DFT results

r2SCAN predicts that ScCu2Zn in Fm-3m has a compression modulus of 112 GPa.

r2SCAN gives beta-Ga2O3 in C2/m a compression modulus of 182 GPa. As measured, Ga2O3 (C2/m) has a bulk modulus of 185 GPa (β, Voigt average from measured single-crystal stiffnesses).

r²SCAN+rVV10 gives Ba2Bi2S5 in C2/m a compression modulus of 53 GPa.

r2SCAN predicts that Pd2Cu in I4/mmm has a compression modulus of 178 GPa.

r2SCAN gives DyRuAsO in P4/nmm a compression modulus of 117 GPa.

r2SCAN predicts that Zr6AgTe2 in P-62m has a compression modulus of 116 GPa.

r2SCAN predicts that Sr3Mg4Ge4 in Immm has a compression modulus of 48 GPa.

r2SCAN gives WMoNiP3 in C2/m a compression modulus of 208 GPa.

r2SCAN gives BaLaCuO2(BO3) in P4bm a compression modulus of 117 GPa.

r2SCAN predicts that Ag2ZnSiO4 in I-4 has a compression modulus of 118 GPa.

r2SCAN predicts that SrZrTiIr2 in I-4m2 has a compression modulus of 121 GPa.

r²SCAN+rVV10 gives Ba2AsTe4 in P21/m a compression modulus of 28 GPa.

r2SCAN gives Sr2PtGa3 in P-6m2 a compression modulus of 56 GPa.

r2SCAN predicts that WMoNiB2 in Imm2 has a compression modulus of 332 GPa.

r2SCAN predicts that Ni2CuAl in P4/mmm has a compression modulus of 189 GPa.

r2SCAN predicts that NdTaO4 in P2/c has a compression modulus of 159 GPa.

r2SCAN predicts that Ti2PdPtIn2 in P-6m2 has a compression modulus of 139 GPa.

r2SCAN predicts that FeRuIrGa in F-43m has a compression modulus of 249 GPa.

r2SCAN gives Ca2Cu4GeAs3 in P-4m2 a compression modulus of 88 GPa.

r²SCAN+rVV10 gives LiBH4·H2O in P21/c a compression modulus of 14 GPa.

r2SCAN predicts that Ba6YCu3O11 in Cm has a compression modulus of 83 GPa.

r²SCAN+rVV10 predicts that Ba4Gd2Cd3S10 in Cmc21 has a compression modulus of 52 GPa.

r2SCAN gives Rh2ZnIn in P4/mmm a compression modulus of 181 GPa.

r²SCAN+rVV10 predicts that HgGa4As4Se in R3m has a compression modulus of 70 GPa.

r²SCAN+rVV10 predicts that ordered TiTe1.5Se0.5 in P-3m1 has a compression modulus of 30 GPa.

r2SCAN gives Zr2ON2 in P1 a compression modulus of 213 GPa.

r²SCAN+U gives TiF3 in C2/c a compression modulus of 17 GPa.

r2SCAN predicts that MnPd6Zn in P4/mmm has a compression modulus of 166 GPa.

r²SCAN+U gives MgMn2O4 in Cm a compression modulus of 163 GPa. In the lab, MgMn2O4 (tetragonal spinel, I41/amd) shows a bulk modulus of 156 GPa (high-pressure synchrotron powder XRD).

r2SCAN gives Ba4GaSn in P-1 a compression modulus of 17 GPa.

r2SCAN predicts that CaPtAg in Imma has a compression modulus of 102 GPa.

r2SCAN predicts that ordered TiGa0.5Al0.5 in P4/mmm has a compression modulus of 125 GPa.